Computed values

- C2N2Ti3V [No. 8], (010) slab, 5.9 Å thick layer: HISS calculated band gap 0.00 eV
- CoTa2 [No. 140], sodium replacing tantalum (NaTa), substituted fraction x = 1/16: hybrid DFT (HSE06) density of states within about 0.4 eV of the Fermi level 0.629 states/eV per atom
- Rb2VCl5Br [I4mm], Cr substituting for V, 1 in 4: DFT (r2SCAN) net spin moment of the cell 5 μB
- Ru2Ni5Ge2Si2 [P3m1], Pt substituting for Ni (next to 1 Ge, 3 Ni, 6 Ru and 4 Si), 1 in 15: DFT (r2SCAN) density of states within about 0.4 eV of the Fermi level 0.567 states/eV per atom
- Sc2Ni3Sn2 [R3m], neutral Ni vacancy (11-fold site), 28-atom cell: DFT (r2SCAN) mean outward shift of the defect site's first shell of neighbours -0.012 Å, largest shift of a host atom 0.131 Å
- HfPd2Pt [No. 139], (100) slab, 5.9 Å thick layer: DFT-PBEsol surface energy 2.30 J/m²
- As2BaLaPd2 [No. 164]: BLYP density of states within about 0.4 eV of the Fermi level 0.359 states/eV per atom
- Cu2LaMg [No. 194], (10-10) slab, 7.9 Å thick layer: hybrid DFT (HSE06) calculated band gap 0.00 eV
- NbRh [No. 51]: PET-MAD-S 1.6 (machine-learned potential) volume 15.7 Å³ per atom [experiment: NbRh (P4/mmm): volume 15.38 Å³/atom (diffraction)]
- B2 CoSi, tin replacing cobalt (SnCo), substituted fraction x = 1/16: DFT (r2SCAN) (remark: doubtful: the cells may differ in a second way, such as a distortion that only some of them made, so their differences needn't come from the stated change) substitution energy 3.26 eV
- BaMnRhP2 [I-4m2], (100) surface, 3.9 Å film: hybrid DFT (HSE06) (remark: doubtful) work function 4.23 eV
- Al6CuIrTi [No. 99], neutral aluminum vacancy (VAl) (next to 6 Al, 2 Cu and 2 Ir), 36-site supercell: DFT (r2SCAN) density of states within about 0.4 eV of the Fermi level 0.413 states/eV per atom